FeCoNi [P3m1], -1% uniaxial strain along [0001]; DFT (LDA); density of states within about 0.2 eV of the Fermi energy: 1.389 states/eV per atom; avg. Fermi velocity v_F: 2.290 10⁵ m/s; near-E_F spin polarization: -46.86 %; highest spin moment of any atom: 2.294 μB
δ-NV, fixed TiN cell; revPBE (remark: doubtful: the cell's symmetry or starting geometry may have kept it from a lower structure); density of states within about 0.2 eV of the Fermi energy: 1.017 states/eV per atom; avg. Fermi velocity v_F: 3.768 10⁵ m/s; VRH shear modulus G: 114.7 GPa; Hill-averaged Young's modulus: 287.9 GPa; c11: 349.6 GPa; c12: 119.8 GPa; vs lab value: NV (Fm-3m): C11 533 GPa (film, line-focus acoustic microscopy); NV (cubic, Fm-3m): C12 142 GPa (epitaxial single-crystal film on MgO(001), 2.6 um thick, SAW velocity directional variation); unstrained NV (Fm-3m): shear modulus 159 GPa (isotropic average); unstrained NV (NaCl type, Fm-3m): Young's modulus 357 GPa